formula & symmetry & measured & theory & remark & magnetic moment [μB per atom] \\
\hline
Eu$_{2}$W$_{3}$O$_{12}$ (europium(III) tungstate) & C2/c & - & r2SCAN+D3 & - & 0.7 \\
LaVI$_{5}$O$_{16}$ & P2$_{1}$/c & - & PBE+U & - & 0.0 \\
YbAgGe & P$\bar{6}$2m & - & MS2 & - & 0.1 \\
L12 FePd$_{3}$ & Pm$\bar{3}$m & saturation moment per atom = 1.1 μB (magnetic induction) & MS2 & - & 1.1 \\
galaxite (manganese aluminate) & - & - & HSE06+D3 & D3 may have made this false; in its own antiferromagnetic order & 0.0 \\
dolerophanite (copper oxysulfate) & - & CuS0.5O2.5 (alloy, C2/m): saturation moment per atom = 0.0575 μB (along b, 1.5 K, neutron diffraction) & SCAN & - & 0.1 \\
Pd (palladium) & - & - & vdW-DF2 & - & 0.3 \\
A15 V$_{3}$Ge & Pm$\bar{3}$n & - & vdW-DF3-opt2 & - & 0.0 \\
kieserite-type FeSO$_{4}$·H$_{2}$O & - & - & DFT (r2SCAN) & in its own antiferromagnetic order & 0.0 \\
CePt$_{2}$ & Fd$\bar{3}$m & - & SCAN & in its own antiferromagnetic order & 0.0 \\
tetragonal pentavanadium trisilicide & - & - & BLYP & - & 0.0 \\
A15 triniobium aluminide & Pm$\bar{3}$n & - & MS2 & - & 0.0 \\